{"compound": "WS2 (tungsten(IV) sulfide)", "space_group": "P63/mmc", "system": "biaxially strained by +3% in the (0001) plane", "method": "PET-OMAD-S+D3(BJ) (machine-learned potential)", "mean atomic volume [Å3/atom]": 17.3, "observed": "unstrained WS2 (P63/mmc): volume = 17.68 Å³/atom (diffraction)"}
{"compound": "zinc-blende tin monocarbide", "method": "PBE", "mean atomic volume [Å3/atom]": 16.5}